Crystal  Space group  Functional  Mean atomic volume [Å³ per atom]  experiment
tetragonal SrO  #136  DFT-HSE06  23  SrO (Fm-3m): volume = 17.01 Å³/atom (diffraction)
orthorhombic BFCl2  #63  rVV10  21  -